DFT results

Crystal, Space group, observed, Method, Result
Be1 Ge2 N4 Zn1, "I4̄, #82", -, HSE06, calculated E_g (direct) 3.83 eV; calculated band gap including spin-orbit coupling 3.82 eV
B1 Ca1 Ga1 O4, "Ccc2, #37", -, HSE06, calculated E_g (direct) 5.87 eV; calculated band gap including spin-orbit coupling 5.82 eV; ρ 3.24 g/cm³; energy above the convex hull of competing phases -8 meV per atom
SrZnO2, Pnma, "SrZnO2 (Pnma): band gap = 3.95 eV (nanostructure, optical absorption edge)", HSE06, calculated E_g (direct) 3.85 eV; calculated band gap including spin-orbit coupling 3.85 eV
Ag1 S1 Te1 Y1, "P2₁, #4", -, HSE06, calculated E_g (direct) 1.51 eV
orthorhombic perovskite NaTaO₃, "Pnma, #62", "optical gap = 4.0 eV (at room temperature, from the onset of optical absorption), band gap = 4.1 eV (orthorhombic, direct)", HSE06, calculated E_g (direct) 4.21 eV; calculated band gap including spin-orbit coupling 4.11 eV
tantalum vanadium oxide (TaVO₅), "Pnma, #62", -, HSE06, calculated E_g (direct) 3.57 eV; calculated band gap including spin-orbit coupling 3.54 eV
alpha-Se₄N₄, -, -, HSE06, calculated E_g (direct) 2.74 eV; calculated band gap including spin-orbit coupling 2.73 eV
lithium strontium hafnium oxide (LiSrHf₇O₁₆), "P1, #1", -, PBE0, calculated E_g (direct) 2.82 eV; ρ 8.52 g/cm³; energy above the convex hull of competing phases 85 meV per atom
barium zinc nitride (Ba₂ZnN₂), "I4/mmm, #139", -, HSE06, calculated E_g (direct) 1.34 eV; calculated band gap including spin-orbit coupling 1.21 eV
Ba5Nb4O15, P-3m1, "smallest direct gap = 3.9 eV (powder, diffuse reflectance), band gap = 3.78 eV (powder, diffuse reflectance)", HSE06, calculated E_g (direct) 4.17 eV; calculated band gap including spin-orbit coupling 4.13 eV
CaAsP2, P-1, -, HSE06, calculated E_g (direct) 0.36 eV; calculated band gap including spin-orbit coupling 0.36 eV; ρ 3.44 g/cm³; energy above the convex hull of competing phases 13 meV per atom
indium molybdenum oxide (InMoO₄), "P2/c, #13", -, r²SCAN+rVV10, calculated E_g (direct) 0.32 eV